DFT results

Within r2SCAN, rock-salt potassium fluoride is found to have a stiffness matrix element C33 of 76.7 GPa. As measured, BiFeO3 (R3c) has a C44 of 40 GPa (by acoustic pump-probe spectroscopy, on a single crystal). Within PBEsol, rhombohedral bismuth ferrite is found to have a stiffness matrix element C33 of 142 GPa, a stiffness matrix element C44 of 35.7 GPa and a stiffness matrix element C66 of 43.5 GPa. Measurements on YNi2B2C (I4/mmm) find a C33 of 261 GPa (300 K, ultrasound), a C44 of 67 GPa (single crystal, 300 K, ultrasonic time of flight) and a C66 of 140 GPa (77 K, ultrasonic phase method). Within LDA, YNi2B2C (I4/mmm) is found to have a stiffness matrix element C33 of 304 GPa, a stiffness matrix element C44 of 67.7 GPa and a stiffness matrix element C66 of 147 GPa. Within vdW-DF3-opt2, terbium iron garnet (Ia-3d) is found to have a stiffness matrix element C33 of 254 GPa, a stiffness matrix element C44 of 68.5 GPa and a stiffness matrix element C66 of 68.5 GPa. In experiments on CaO (Fm-3m), the C44 is 81 GPa (NaCl type, single crystal, 298 K, adiabatic). Within revPBE+D3, rock-salt calcium oxide is found to have a stiffness matrix element C33 of 227 GPa, a stiffness matrix element C44 of 74.0 GPa and a stiffness matrix element C66 of 74.0 GPa. Experiment gives CaCO3 (R-3c) a C33 of 84 GPa (calcite), a C44 of 33.5 GPa (calcite) and a C66 of 46 GPa (Brillouin scattering). Within PBE0, calcite calcium carbonate is found to have a stiffness matrix element C33 of 87.9 GPa, a stiffness matrix element C44 of 34.9 GPa and a stiffness matrix element C66 of 47.0 GPa. Be4Si2O7(OH)2 (Cmc21) was studied in B3LYP, where its stiffness matrix element C33 equals 243 GPa, its stiffness matrix element C44 equals 93.9 GPa and its stiffness matrix element C66 equals 65.7 GPa. zirconium silicon sulfide (P4/nmm) was studied in optB88-vdW, where its stiffness matrix element C33 equals 207 GPa, its stiffness matrix element C44 equals 85.0 GPa and its stiffness matrix element C66 equals 122 GPa. Experimentally, TiN (Fm-3m) has a C44 of 163 GPa (cubic). Within r2SCANh, rock-salt TiN (Fm-3m) is found to have a stiffness matrix element C33 of 639 GPa, a stiffness matrix element C44 of 187 GPa and a stiffness matrix element C66 of 187 GPa. Within r2SCAN0, chalcopyrite zinc silicon phosphide is found to have a stiffness matrix element C33 of 153 GPa, a stiffness matrix element C44 of 79.6 GPa and a stiffness matrix element C66 of 76.6 GPa. eta-TiNi₃ was studied in r2SCAN, where its stiffness matrix element C33 equals 398 GPa, its stiffness matrix element C44 equals 92.9 GPa and its stiffness matrix element C66 equals 112 GPa. Within LAK, rutile-type cobalt(II) fluoride is found to have a stiffness matrix element C33 of 207 GPa, a stiffness matrix element C44 of 35.3 GPa and a stiffness matrix element C66 of 90.0 GPa. As measured, CdTe (F-43m) has a C44 of 20.4 GPa (cubic). zinc-blende CdTe (F-43m) was studied in MS2, where its stiffness matrix element C33 equals 51.5 GPa, its stiffness matrix element C44 equals 19.6 GPa and its stiffness matrix element C66 equals 19.6 GPa. Experimentally, ZnO (P63mc) has a C33 of 210.9 GPa (single crystal), a C44 of 42.47 GPa (single crystal, 300 K) and a C66 of 44.29 GPa (wurtzite). Within r2SCAN+rVV10, zincite (zinc oxide) is found to have a stiffness matrix element C33 of 222 GPa, a stiffness matrix element C44 of 36.4 GPa and a stiffness matrix element C66 of 38.6 GPa. Experiment gives ThO2 (Fm-3m) a C44 of 79.7 GPa (fluorite, single crystal, 300 K, ultrasonic pulse-echo). cubic thorium dioxide was studied in PBEsol, where its stiffness matrix element C33 equals 371 GPa, its stiffness matrix element C44 equals 79.0 GPa and its stiffness matrix element C66 equals 79.0 GPa. Experiment gives MnAl2O4 (Fd-3m) a C44 of 124.9 GPa (single crystal, Brillouin scattering). Within vdW-DF3-opt2, manganese aluminate spinel (Fd-3m) is found to have a stiffness matrix element C33 of 265 GPa, a stiffness matrix element C44 of 92.0 GPa and a stiffness matrix element C66 of 92.0 GPa. Within PBE+D3, zincochromite (zinc chromite) is found to have a stiffness matrix element C33 of 254 GPa, a stiffness matrix element C44 of 71.5 GPa and a stiffness matrix element C66 of 71.5 GPa. In the lab, Mg2Sn (Fm-3m) shows a C44 of 36.6 GPa (300 K). Within revPBE+D3, cubic magnesium stannide is found to have a stiffness matrix element C33 of 82.9 GPa, a stiffness matrix element C44 of 36.7 GPa and a stiffness matrix element C66 of 36.7 GPa. In experiments on EuF2 (Fm-3m), the C44 is 29.9 GPa (fluorite, single crystal, 300 K, ultrasonic). cubic europium(II) fluoride was studied in r2SCAN0, where its stiffness matrix element C33 equals 128 GPa, its stiffness matrix element C44 equals 33.0 GPa and its stiffness matrix element C66 equals 33.0 GPa. In experiments on SiC (F-43m), the C44 is 256 GPa (β, single crystal, 298 K). Within optB88-vdW, 3C-silicon carbide is found to have a stiffness matrix element C33 of 386 GPa, a stiffness matrix element C44 of 243 GPa and a stiffness matrix element C66 of 243 GPa. Within MS2, barium manganese fluoride (Cmc2₁) is found to have a stiffness matrix element C33 of 67.2 GPa, a stiffness matrix element C44 of 19.7 GPa and a stiffness matrix element C66 of 21.8 GPa. Within OFR2, stibnite antimony trisulfide (Pnma) is found to have a stiffness matrix element C33 of 44.1 GPa, a stiffness matrix element C44 of 29.6 GPa and a stiffness matrix element C66 of 5.9 GPa. Within BEEF-vdW, terbium tetraboride (P4/mbm) is found to have a stiffness matrix element C33 of 433 GPa, a stiffness matrix element C44 of 114 GPa and a stiffness matrix element C66 of 133 GPa. As measured, Bi4Ge3O12 (I-43d) has a C44 of 43.6 GPa (single crystal, 298 K). bismuth germanate (I-43d) was studied in r2SCAN+rVV10, where its stiffness matrix element C33 equals 131 GPa, its stiffness matrix element C44 equals 45.0 GPa and its stiffness matrix element C66 equals 45.0 GPa. Within optB86b-vdW, C49 zirconium disilicide is found to have a stiffness matrix element C33 of 281 GPa, a stiffness matrix element C44 of 106 GPa and a stiffness matrix element C66 of 110 GPa. In the lab, NaF (Fm-3m) shows a C44 of 28.22 GPa. rock-salt sodium fluoride was studied in vdW-DF2, where its stiffness matrix element C33 equals 106 GPa, its stiffness matrix element C44 equals 27.8 GPa and its stiffness matrix element C66 equals 27.8 GPa. Within HSE06+D3, yttrium hexaboride (Pm-3m) is found to have a stiffness matrix element C33 of 509 GPa, a stiffness matrix element C44 of 36.2 GPa and a stiffness matrix element C66 of 36.2 GPa. CaB6 (Pm-3m) was studied in vdW-DF-cx, where its stiffness matrix element C33 equals 435 GPa, its stiffness matrix element C44 equals 37.9 GPa and its stiffness matrix element C66 equals 37.9 GPa. In the lab, Ca5(PO4)3F (P63/m) shows a C33 of 177 GPa (fluorapatite, 298 K), a C44 of 44.3 GPa (fluorapatite, 298 K) and a C66 of 49.5 GPa (fluorapatite, sonic velocity). apatite calcium fluoride phosphate was studied in vdW-DF-cx, where its stiffness matrix element C33 equals 186 GPa, its stiffness matrix element C44 equals 31.7 GPa and its stiffness matrix element C66 equals 49.4 GPa. Experimentally, V2O3 (R-3c) has a C33 of 332 GPa (trigonal, single crystal, 293 K, ultrasonic) and a C44 of 80 GPa (high-temperature metallic phase, 273 K). rhombohedral vanadium sesquioxide was studied in PBE0, where its stiffness matrix element C33 equals 355 GPa, its stiffness matrix element C44 equals 97.5 GPa and its stiffness matrix element C66 equals 100 GPa. Experiment gives Sr (Fm-3m) a C44 of 9.9 GPa (from measured phonon spectra). alpha-strontium was studied in revPBE+D3, where its stiffness matrix element C33 equals 14.0 GPa, its stiffness matrix element C44 equals 14.8 GPa and its stiffness matrix element C66 equals 14.8 GPa. yttrium orthoaluminate (Pnma) was studied in rVV10, where its stiffness matrix element C33 equals 353 GPa, its stiffness matrix element C44 equals 129 GPa and its stiffness matrix element C66 equals 153 GPa.